First-principles data

compound	symmetry	system	functional	theoretical band gap [eV]	experiment
LaGeSbO6	P312	-	r2SCAN meta-GGA	4.45	-
Ga$_{2}$Al$_{2}$SbAs$_{3}$	Fmm2	-	HSE06 hybrid DFT	1.36	-
CsAuBrCl$_{2}$	I4/mcm	-	HSE06 hybrid DFT	0.00	-
HAsO$_{2}$	P2$_{1}$	-	r2SCAN+D4	4.12	-
spinel CdAl$_{2}$O$_{4}$	-	-	HSE06 hybrid DFT	4.48	-
VBe	P4/mmm	-	r2SCAN meta-GGA	0.00	-
sphalerite ZnTe	-	-	DD-r2SCANH with spin-orbit coupling	2.20	band gap 2.39 eV (2 K)
BaTi$_{2}$O$_{5}$	C2	-	HSE06 hybrid DFT	3.68	optical gap 3.4 eV (roughly, at an unstated temperature, from the optical absorption edge, on a single crystal)
KTaB$_{4}$	P6/mmm	-	r2SCAN meta-GGA	0.00	-
AlS	P6$_{3}$/mmc	-	DD-RSH-CAM	2.64	-
UHfC$_{2}$	R$\bar{3}$m	-	r2SCAN meta-GGA	0.00	-
NaCuTe	P4/nmm	-	DD-r2SCANH with spin-orbit coupling	1.87	-
LaOF	P$\bar{4}$3m	-	HSE06 hybrid DFT	6.43	-
MoTeSe	Pnnm	-	HSE06+D3	0.93	-
TlSbS$_{2}$	Pm	start: r²SCAN	GW (G0W0 from r2SCAN)	1.13	TlSbS2 (P-1): band gap 1.54 eV (300 K, indirect, electroabsorption)
ZnGeAs2	Pna21	-	r2SCAN+rVV10	0.74	ZnGeAs2 (I-42d): band gap 1.15 eV